Within PBEsol with ACBN0's U's, orthorhombic cesium mercury sulfide Cs$_2$Hg$_3$S$_4$ (Ibam) (structure relaxed with r2SCAN+rVV10) is found to have a computed band gap of 2.6 eV. In experiments on Cs2Hg3S4 (Ibam), the optical gap is 2.8 eV (roughly, at an unstated temperature).

spinel In$_2$CdO$_4$ (Fd$\bar{3}$m) (geometry: r2SCAN) was studied in r2SCANh, where its computed band gap equals 2.4 eV.

Within r2SCANh, skutterudite Ru$_4$CeSb$_{12}$ is found to have a computed band gap of 0.0 eV. As measured, it has an optical gap of 0.05 eV (filled skutterudite, zero gap from resistivity, optical).

Li2SiO3 (Cmc21) (on the r2SCAN structure) was studied in LC-ωPBE, where its computed band gap equals 12.8 eV.

Within AM05, orthorhombic cesium silver fluoride Cs$_2$AgF$_4$ (Cmce) is found to have a computed band gap of 0.2 eV. Measurements on Cs2AgF4 (phase not stated) find an optical gap of 2.2 eV (charge-transfer absorption, optical absorption).

Within hybrid DFT (HSE06), rock-salt RbI is found to have a computed band gap of 4.8 eV. When it is measured, the band gap is 6.1 eV (rocksalt).

Within G0W0@r2SCAN, claudetite (As$_2$O$_3$) (structure relaxed with r2SCAN+rVV10) is found to have a computed band gap of 6.0 eV. In experiments on it, the band gap is 4.0 eV (monoclinic).

lorandite (TlAsS$_2$) was studied in HSE06, corrected for spin-orbit coupling, where its computed band gap equals 2.4 eV. When TlAsS2 (P21/c) is measured, the band gap is 1.8 eV (lorandite).

monoclinic titanium chloride TiCl$_4$ (P2$_1$/c) was studied in revPBE+D3, where its computed band gap equals 3.3 eV.

spinel MnCr2S4 (Fd-3m) was studied in r2SCANh, where its computed band gap equals 1.9 eV.

orthorhombic cesium cadmium tin selenide Cs$_2$CdSn$_3$Se$_8$ (P2$_1$2$_1$2$_1$) (structure relaxed with r2SCAN+rVV10) was studied in G0W0@r2SCAN, where its computed band gap equals 2.5 eV. In the lab, it shows a band gap of 2.16 eV (orthorhombic).

KNb3O8 (Cmcm) (on the r2SCAN structure) was studied in hybrid DFT (HSE06), where its computed band gap equals 4.1 eV. In experiments on it, the optical gap is 3.7 eV (at an unstated temperature, on a powder).

Within G0W0@PBE, rock-salt LiH (geometry: r2SCAN) is found to have a computed band gap of 5.0 eV.

Within hybrid DFT (HSE06), senarmontite (Sb$_2$O$_3$) is found to have a computed band gap of 4.5 eV. In the lab, it shows a band gap of 4.2 eV (senarmontite).

Within an optimally tuned hybrid with spin-orbit coupling, monoclinic MoAg$_2$I$_4$O$_{14}$ (C2/c) (geometry: r2SCAN) is found to have a computed band gap of 4.5 eV.

Within SCAN, Li4GeS4 (Pnma) is found to have a computed band gap of 2.9 eV. Measurements on Li4GeS4 (Pnma) find a band gap of 4.13 eV (orthorhombic).

CsYHgSe3 (Cmcm) (on the r2SCAN+rVV10 structure) was studied in HISS, where its computed band gap equals 2.7 eV. In experiments on CsYHgSe3 (Cmcm), the band gap is 2.54 eV (orthorhombic, single crystal, (001) face, measured on (001) crystal face).

Within PBE0, ilmenite TiNiO$_3$ (R$\bar{3}$) is found to have a computed band gap of 5.2 eV.

monoclinic BiRbGeS$_4$ (P2$_1$/c) (structure relaxed with r2SCAN+rVV10) was studied in mTASK, where its computed band gap equals 2.9 eV. In the lab, BiRbGeS4 (monoclinic) shows a band gap of 2.23 eV.

Within HSEsol, diamond-cubic Ge (Fd-3m) is found to have a computed band gap of 0.8 eV.

rhombohedral thallium bismuth telluride TlBiTe$_2$ (R$\bar{3}$m) was studied in SCAN, where its computed band gap equals 0.5 eV.

Na2CdGe2Se6 (Cc) (on the r2SCAN+rVV10 structure) was studied in CAM-B3LYP, where its computed band gap equals 5.0 eV.

Within LAK, K3SmAs2S8 (C2/c) (on the r2SCAN+rVV10 structure) (remark: 4f levels left out) is found to have a computed band gap of 2.2 eV. Experiment gives K3SmAs2S8 (C2/c) a band gap of 2.2 eV (UV/vis/NIR spectroscopy).

tetragonal Sn$_2$ZnSr$_2$OS$_6$ (P$\bar{4}$2$_1$m) was studied in r2SCAN0, where its computed band gap equals 4.2 eV. Experiment gives it a band gap of 3.52 eV.